We ran HSE06@PBE on cubic SrHfO3 (Pm-3m) and found that its calculated band gap is 5.6 eV. Experimentally, it has a band gap of 6.1 eV (cubic perovskite).

We ran PBE+U on Li6PdV2F18 (C2) and found that its cell length a is 14.85 Å, its b is 8.801 Å, its unit-cell parameter c is 4.723 Å and its conventional unit cell angle β is 90.40 deg.

When CuAu-ordered In0.5Ga0.5Sb is calculated with PET-OMat-S (machine-learned potential) (remark: without LO-TO splitting), the highest phonon wavenumber at q = 0 (without LO–TO splitting) is 191 cm-1.

When ErGa2 (P6/mmm) is calculated with SCAN, the electronic density of states near the Fermi level (within about 0.2 eV) is 0.764 states/eV per atom, the mean Fermi velocity ⟨v_F⟩ is 3.656 10⁵ m/s, the electron spin polarization in an energy window around E_F is -54.45 % and the largest atomic spin magnetic moment is 2.994 μ_B.

When CoAsO3 (R3c) is calculated with DFT-PBEsol, the formation energy from the elements is -1.0 eV atom⁻¹.

When A-type La2O3 (biaxial ε_∥ = -0.8%, (0001) plane) is calculated with DFT-r2SCAN, the energy relative to the unstrained structure is 1.669 meV per atom and the direction-averaged in-plane stress σ_ip (positive for tension) is -1.926 GPa.

When RbMnHfF7 (Cmcm) is calculated with DFT-r2SCAN, the magnetic moment per atom is 0.5 μB/atom.

We ran DFT-r2SCAN on ZnSnO3 (Cm) and found that its calculated band gap is 0.0 eV. When ZnSnO3 (phase not stated) is measured, the band gap is 3.5 eV (1e+20 carriers per cm³).

When ZnSiO3 (Ibam) (started as Ibam) is calculated with HSE06+D4, the calculated band gap is 5.3 eV.

When ordered Hf0.5Zr0.5O2 (P-4m2) ([001]–[110] shear strain: +4.5%) is calculated with MACE-MPA-0+D3(BJ) (machine-learned potential) (remark: without LO-TO splitting), the highest phonon wavenumber at q = 0 (without LO–TO splitting) is 643 cm-1.

We ran PET-OMat-S (machine-learned potential) on ScBiTi2O6 (P4/mmm) and found that its mean atomic volume is 12 A^3/atom.

We ran DFT-PBEsol on Ti3VO8 (C2/m) (biaxial ε_∥ = +0.75%, (100) plane) and found that its magnetic moment per atom is 0.1 μB/atom.

We ran LDA+SOC on WReTe4 (P-6m2) and found that its electronic density of states near the Fermi level (within about 0.2 eV) is 0.472 states/eV per atom.

We ran revPBE on NbWIr6 (P-6m2) (+2% axial strain along [0001] at fixed cross-section) and found that its electronic density of states near the Fermi level (within about 0.2 eV) is 0.476 states/eV per atom.

We ran MACE-MPA-0 (machine-learned potential) on ZnCdRh4O8 (F-43m) and found that its formation energy from the elements is -1.0 eV atom⁻¹.

When insizwaite (PtBi2) is calculated with DFT-PBE (remark: without LO-TO splitting), the highest phonon wavenumber at q = 0 (without LO–TO splitting) is 134 cm-1.

We ran DFT-PBE on Zn4SnGeSi2N8 (P1) (-2% uniaxial strain along [100]) and found that its directionally averaged hole effective mass (harmonic mean) is 0.670 m₀, its energy relative to the unstrained structure is 4.556 meV per atom and its uniaxial normal stress (compression negative) is -6.098 GPa.

When ordered Ga0.5Al1.5O3 (Cm) is calculated with SCAN, the calculated band gap is 4.6 eV. In the lab, Ga0.5Al1.5O3 (alloy, R-3c) shows a band gap of 7.88 eV (film, XPS energy-loss onset).

When monoclinic LiYO2 (P21/c) (biaxial ε_∥ = +2.4%, (001) plane) is calculated with DFT-PBE, the d_max from Li to its first coordination shell is 2.040 Å and the out-of-plane strain ε_⊥ for the (001) orientation is -2.060 %.

When ordered Mg0.5Zn0.5Te (R3m) is calculated with DFT-PBEsol, the average electron effective mass is 0.11 m₀.

When BaSrZr2O6 (P4/mmm) is calculated with B3LYP, the calculated minimum direct band gap is 5.433 eV.

We ran revTPSS on Sc3In2GaN6 (P3m1) and found that its calculated band gap is 0.7 eV.

We ran PBE+U on CdNi2F8 (I422) and found that its mean atomic volume is 13 A^3/atom.

When HfWMo2N4 (P2/m) (biaxial ε_∥ = +0.5%, (100) plane) is calculated with DFT-PBE, the cell length a is 4.974 Å, the b is 2.940 Å, the unit-cell parameter c is 5.805 Å, the density is 11.94 g/cm^3, the nearest-neighbor distance averaged over all atoms is 2.198 Å and the minimum first-shell distance around N is 2.175 Å.

We ran DFT-PBE on W4GaS8 (F-43m) (biaxial ε_∥ = -0.75%, (001) plane) and found that its density is 7.531 g/cm^3, its nearest-neighbor distance averaged over all atoms is 2.347 Å, its minimum first-shell distance around S is 2.321 Å, its d_max from S to its first coordination shell is 2.603 Å and its out-of-plane strain ε_⊥ for the (001) orientation is 0.669 %.

When Pb3S2Se (P-3m1) is calculated with PET-OMAD-S (machine-learned potential), the lowest optical-branch frequency at the BZ center (negative for an imaginary mode) is 42.55 cm-1.

We ran DFT-r2SCAN on WMoO6 (Imma) and found that its cell length a is 7.487 Å, its b is 7.487 Å, its unit-cell parameter c is 8.039 Å, its density is 5.539 g/cm^3, its nearest-neighbor distance averaged over all atoms is 1.811 Å and its minimum first-shell distance around Mo is 1.719 Å.

We ran DFT-PBE on CSi7 (Pm) (-3% uniaxial deformation along [100]) and found that its mean atomic volume is 17 A^3/atom.

We ran PBE+U on skutterudite EuRu4P12 and found that its mean atomic volume is 16 A^3/atom.

We ran optB88-vdW on Y4Te3 (R-3m) and found that its mean atomic volume is 31 A^3/atom.

We ran vdW-DF on Nb5Te4 (I4/m) (using the Nb5Se4 cell parameters) and found that its electronic density of states near the Fermi level (within about 0.2 eV) is 0.567 states/eV per atom.

When Rb3RuF6 (I4/mmm) is calculated with DFT-PBEsol, the mean atomic volume is 20 A^3/atom.